Calculated properties

Compound  Symmetry  Case  Functional  Remark  net magnetic moment μ [μB per atom]  expt.
corundum-type Mn₂O₃  R-3c  -  PBEsol  not the ground state  1.2  -
Sr3VCr2O9  P63/mmc  -  PBE+U  -  0.0  -
Ir₂FeMoB₂  Pmn2₁  -  PW91  -  0.4  -
Mn₂Pb₂Te₅  P-3m1  -  r2SCAN+rVV10  -  0.9  -
TiNaSi₂O₆ pyroxene  C2/c  -0.75% uniaxial strain along [100]  PBE  -  0.1  -
V₂SrAs₂  P-3m1  on the lattice of SrMn2As2  LAK  -  0.0  -
MoVSe₄  P-6m2  on the lattice of NbMoSe4  PBE  -  0.2  -
VZrS2Se2  P-3m1  +3% biaxial strain in the (0001) plane  LAK  -  0.2  -
NbTiO₄  I-4m2  +0.75% uniaxial strain along [100]  PBE  -  0.1  -
Ni₃Pt₂Fe  P4/mmm  +2% biaxial strain in the (001) plane  PBEsol  -  0.9  -
NiO  R-3m  +1.5% uniaxial strain along [11-20]  LDA  -  0.0  -
2H-VSe₂  -  -  LDA  -  0.2  -
Fe₂MnGe  Fm-3m  -  LDA  -  0.8  Fe2MnGe (alloy, P63/mmc): saturation moment per atom 1.375 μB (saturation magnetization)
Fe5ZnO8  F-43m  +1% uniaxial strain along [111]  PBEsol  not the ground state  0.6  unstrained Zn0.5Fe2.5O4 (alloy, spinel, Fd-3m): saturation moment per atom 0.829 μB
IrCoAl2  P4/mmm  +1.6% uniaxial strain along [100]  LDA  -  0.0  -
RuZrSr₂O₆  I4/m  -  PBEsol  -  0.2  -
cubic CrN  -  -  LDA  not the ground state  0.6  -
CdCo₃N  Pm-3m  spins alternating (111) planes  PBEsol  -  0.0  -
MnFeSSe  R3m  on the lattice of MgMnSSe  r2SCAN  -  2.2  -
Fe₂ZnSe₄  Fd-3m  spins alternating (001) planes  PBEsol  -  0.0  -
FeRuCo2Ni2  Pm  -1% uniaxial strain along [010]  PBE  -  1.1  -
GeMo₂SnTe₆  R3  -  rev-vdW-DF2  -  0.4  -
VSn₂Se₃Te₃  P3m1  -  LDA  -  0.0  -
AgCo₉  Amm2  -  r2SCAN+rVV10  -  1.6  -